Calculated properties

- Rh5Ge (space group C2/m), at 9 GPa: SevenNet-l3i5 (machine-learned potential) V/N 14 Å3/atom
- Sc2TeSe (space group P1): DFT-PBEsol total energy minus that of the R3m configuration in which 40% of pairs are unlike 66.99 meV/atom
- Ba₃Sc₂HfO₉ (space group P3̄m1): vdW-DF-cx average DOS within approximately ±0.4 eV of the Fermi level 0.795 states/eV per atom
- silver antimony disulfide (AgSbS₂) (space group Pnma): r2SCAN+D3(BJ) V/N 23 Å3/atom [experiment: AgSbS2 (C2/c): volume = 23.17 Å³/atom (diffraction)]
- Sr2AsBr (space group R-3m): DFT-PBEsol C13 18.73 GPa, C33 41.55 GPa, C44 18.47 GPa, Poisson's ratio (Hill) 0.245, aggregate compressional wave velocity VP 3.593 km s⁻¹, shear sound speed (polycrystalline) 2.088 km s⁻¹
- Ba₂MnP₂O₈ (space group C2/m), (001) in-plane biaxial strain of +1.6%: PBEsol+SOC largest on-site spin moment 4.462 μB, maximum absolute local orbital moment 0.001 μB
- Li₂AgIn (space group F4̄3m): DFT-r2SCAN V/N 17 Å3/atom [experiment: volume = 17.74 Å³/atom (diffraction)]
- ordered ZnS₀.₅Te₀.₅ (space group R3m): optPBE-vdW theoretical bandgap energy 0.2 eV [experiment: ZnS0.5Te0.5 (alloy): band gap = 2.36 eV]